Calculated properties

formula, symmetry, system, functional, remark, highest optical phonon frequency at Γ [cm^-1], experiment
tetragonal GaZn2PtBa, I4mm, -, HSE06, without LO-TO splitting, 177, -
orthorhombic Ga4PAs2Sb, Amm2, -, PET-OMAD-S (machine-learned potential), without LO-TO splitting, 327, -
tetragonal AlZnPd2, P4/mmm, -, PET-OMat-S (machine-learned potential), without LO-TO splitting, 281, -
rhombohedral ZrRb2Cl6, R-3, under biaxial strain of +2.4% in the (11-20) plane, HSE06+D3(BJ), without LO-TO splitting, 336, -
cubic Ti3MgC, Pm-3m, -, LDA, without LO-TO splitting, 672, -
orthorhombic SnCu2S3, Imm2, "+2% equibiaxial strain in (001), other strain components zero", r2SCAN, without LO-TO splitting, 331, -
hexagonal BeNaAs, P-6m2, -, PBEsol, without LO-TO splitting, 590, -
monoclinic HgCu2SiSeTe3, Cm, -, PBEsol, without LO-TO splitting, 365, -
MoS2, P42/mnm, -, PBEsol, without LO-TO splitting, 475, "MoS2 (P63/mmc): highest zone-centre phonon 470 cm⁻¹ (300 K, infrared reflectivity)"
rhombohedral AlZnCuBa, R3m, -, PBEsol, without LO-TO splitting, 311, -
hexagonal K4Na2AsBi, P-6m2, -, r2SCAN, without LO-TO splitting, 168, -
trigonal W5Mo4, P-3m1, -, r2SCAN, without LO-TO splitting, 257, -
fluorite-type In2Pt, -, -, r2SCAN, without LO-TO splitting, 137, -
monoclinic Bi3Al2Ga3Sb2, C2, under biaxial strain of +1.6% in the (001) plane, PBEsol, without LO-TO splitting, 285, -
δ-AuSn, P63/mmc, "+1% uniaxial strain along [11-20], other dimensions held", PBEsol, without LO-TO splitting, 161, -
Zn2ZrO4, Fd-3m, -, PET-MAD-S 1.6 (machine-learned potential), without LO-TO splitting, 761, -
TiMo3N4, P-3m1, -, MACE-MPA-0 (machine-learned potential), without LO-TO splitting, 589, -
trigonal SrBa2As2, P-3m1, under biaxial strain of +1.5% in the (0001) plane, AM05, without LO-TO splitting, 139, -
ZrV3C4, Pm-3m, -, PET-OMAD-S (machine-learned potential), without LO-TO splitting, 797, -
orthorhombic LuSi, Cmcm, at the lattice parameters of HfSi, HSE06, without LO-TO splitting, 438, -
monoclinic BaC2, C2/c, -, r2SCAN, without LO-TO splitting, 1898, "BaC2 (I4/mmm): highest zone-centre phonon 1831 cm⁻¹ (powder, Raman)"
tetragonal ZnZr5, P4/mmm, -, HISS, without LO-TO splitting, 196, -
tetragonal ZnPtRhTa, I-4m2, -, HSE06, without LO-TO splitting, 206, -
tetragonal Ga3PAs2, I-4m2, -, PBEsol, without LO-TO splitting, 347, -
tetragonal TiSrSb, I4/mmm, -, r2SCAN, "doubtful: a missing or small moment may come from starting with too little spin, or none; without LO-TO splitting", 221, -
cubic AlNiCrTi, F-43m, [001] axis strained uniaxially by -2.4%, HSE06, without LO-TO splitting, 326, -
infinite-layer CuCaO2, -, under biaxial strain of +1% in the (100) plane, HSE06, without LO-TO splitting, 616, "CuCaO2 (infinite-layer, P4/mmm): highest zone-centre phonon 573 cm⁻¹ (film, 300 K, infrared reflectivity)"
rhombohedral BiZnAsSe, R3m, -, PBEsol, without LO-TO splitting, 230, -
orthorhombic AlGaP2, Pmc2_1, -, r2SCAN, without LO-TO splitting, 439, -
trigonal AlPSiS, P3m1, -, MACE-MPA-0+D3(BJ) (machine-learned potential), without LO-TO splitting, 444, -
tetragonal SnZnMg4, P4/mmm, -, PET-OMAD-S (machine-learned potential), without LO-TO splitting, 240, -
NiAs-type AlP, P63/mmc, at 2 GPa, HSE06, without LO-TO splitting, 471, -